DFT results

monoclinic ordered Sn0.5Si0.5O2 [Pc], +4.5% (001) biaxial strain by DFT (PBEsol) (remark: doubtful) => hole mass (harmonic mean over directions) 5.311 m_e
cubic perovskite CsSnF3 by DFT (PBE) => density 4.615 g/cm³, mean distance to the nearest neighbour 2.602 Å, lattice constant a 4.807 Å, mean distance from the Sn site to its 6 nearest neighbours 2.403 Å
osbornite (TiN) by WC (remark: without LO-TO splitting) => top optical phonon 531 cm-1
trigonal Si2CGe [P3m1], -1% (0001) biaxial strain by PET-OMat-S (machine-learned potential) => energy relative to the unstrained cell 1.193 meV/atom, mean in-plane stress, positive in tension -0.937 GPa
rhombohedral lithium silver niobium oxide (LiAgNb2O6) [R3], +3.6% (0001) biaxial strain by DFT (PBE) => lattice constant a 5.543 Å, lattice constant c 14.99 Å, density 4.953 g/cm³, mean distance to the nearest neighbour 2.006 Å, shortest distance from O to its first shell of neighbours 1.911 Å, longest distance from O to its first shell of neighbours 1.914 Å
SiC [Cm] by PET-OMat-S (machine-learned potential) => energy of formation 0.49 eV/atom; vs measured: SiC (phase not stated): formation enthalpy -65.3 kJ/mol (298 K)
rutile (TiO2), uniaxial [110] strain of +3% by Buckingham (force field) => volume 10.3 Å³/atom; vs measured: unstrained TiO2 (P42/mnm): volume 10.41 Å³/atom (diffraction)
rhombohedral tantalum chromium carbide (TaCrC2) [R-3m] by DFT (PBE) (remark: doubtful: it includes the strain energy of another functional's geometry) => energy of formation -0.19 eV/atom
orthorhombic magnesium tin oxide (Mg2SnO4) [Pbam] by DFT (r2SCAN) => shear modulus (Hill average) 89.88 GPa, Young's modulus (Hill average) 224.5 GPa, energy relative to the Imma structure 33.34 meV/atom, Poisson's ratio (Hill average) 0.249, longitudinal speed of sound in a polycrystal 7.373 km/s; vs measured: Mg2SnO4 (spinel, Fd-3m): longitudinal speed of sound 6.83 km/s (polycrystal)
cubic ordered AlP0.5As0.5 [P213] by DFT (r2SCAN) (remark: doubtful: it includes the strain energy of another functional's geometry) => energy of formation -0.49 eV/atom
tetragonal barium titanium tin oxide (Ba3Ti2SnO9) [P4/mmm], +2.4% (100) biaxial strain by SevenNet-l3i5 (machine-learned potential) => energy relative to the unstrained cell 13.69 meV/atom, mean in-plane stress, positive in tension 6.416 GPa
tetragonal copper zinc vanadium oxide (CuZnVO4) [P4122] by DFT (r2SCAN) => largest spin moment on one atom 0.860 μB
trigonal ordered In0.5Ga0.5Se0.5Te0.5 [P3m1] by PET-MAD-S 1.6 (machine-learned potential) => elastic constant C11 35.01 GPa, elastic constant C12 58.59 GPa, elastic constant C13 9.39 GPa, elastic constant C33 39.94 GPa, elastic constant C44 7.29 GPa
tetragonal strontium zirconium oxide (SrZr3O6) [P4/mmm] by MACE-MPA-0 (machine-learned potential) => lowest optical phonon at the zone centre (negative if imaginary) -216.8 cm⁻¹
tetragonal intermetallic Ag3CuNi2Sn2 [P-4m2], ε = +1.6% along [100], all other strain components zero by BLYP => density of states within about 0.2 eV of the Fermi level 0.457 states/eV per atom
WTiCN [P2/m] by DFT (PBEsol) => density of states within about 0.2 eV of the Fermi level 0.504 states/eV per atom
tetragonal ordered Mg0.75Zn0.25O [P4/mmm] by PBE+D3(BJ) => bulk modulus 161 GPa
tetragonal ordered Zn2Sn0.5Si0.5O4 [I-4], in the Zn4GeSiO8 lattice by HSE06@PBE => computed smallest direct gap 3.862 eV
trigonal tungsten molybdenum nitride (WMo2N3) [P-3m1], uniaxial [0001] strain of -1% by PET-OMat-S (machine-learned potential) => volume 10.1 Å³/atom
orthorhombic tantalum titanium silicide (TaTi3Si4) [Pmmm], -0.8% (001) biaxial strain by DFT (r2SCAN) => lattice constant a 3.549 Å, lattice constant b 4.362 Å, lattice constant c 7.593 Å, density 6.172 g/cm³, mean distance to the nearest neighbour 2.592 Å, shortest distance from Ti to its first shell of neighbours 2.576 Å
tetragonal perovskite SrZrO3, uniaxial [001] strain of -1.6% by rigid-ion Morse (force field) => volume 14.0 Å³/atom; vs measured: unstrained SrZrO3 (Pnma): volume 13.79 Å³/atom (diffraction)
monoclinic yttrium gallium aluminum nitride (YGaAlN3) [Cm], uniaxial [100] strain of -1.5% by mBJ => mean electron mass 0.82 m_e
trigonal cobalt chloride (CoCl2) [P-3m1] by HSEsol => net moment 1.00 μB/atom
trigonal ordered Ge0.375Si0.625 [P3m1], -0.5% (0001) biaxial strain by Tersoff (force field) => volume 20.8 Å³/atom
Pb2CdCl6 [I4/mmm] by DFT (PBE) => hole mass (harmonic mean over directions) 1.994 m_e
hexagonal CaHgOS [P63mc], biaxially strained by +1.6% in the (0001) plane, cell otherwise fixed by HSE06@PBE => computed smallest direct gap 1.736 eV
PbZrO3 [Amm2], +1.6% biaxial strain in the (001) plane, other dimensions held by LAK => computed smallest direct gap 3.457 eV
rhombohedral ordered Ga0.5Al1.5O3 [R-3], R-3 ordering, 12% unlike pairs by DFT (r2SCAN) (remark: doubtful: it includes the strain energy of another functional's geometry) => energy relative to the R3 order 1.365 meV/atom
CdZnSe2 [R3m], +1.5% biaxial strain in the (0001) plane by PW91 (remark: without LO-TO splitting) => top optical phonon 205 cm-1
hexagonal ordered Si0.5Sn0.5 [P63mc] by GFN1-xTB (tight binding) => volume 27.5 Å³/atom
monoclinic LiCo2S2O2 [Cm] by DFT (PBEsol) => lattice constant a 10.29 Å, lattice constant b 6.061 Å, lattice constant c 6.342 Å, density 4.490 g/cm³, mean distance to the nearest neighbour 1.966 Å, β of the conventional cell 124.3 °
orthorhombic intermetallic Ni3Pd3InSn [Pmm2] by DFT (PBEsol) => energy of formation 0.11 eV/atom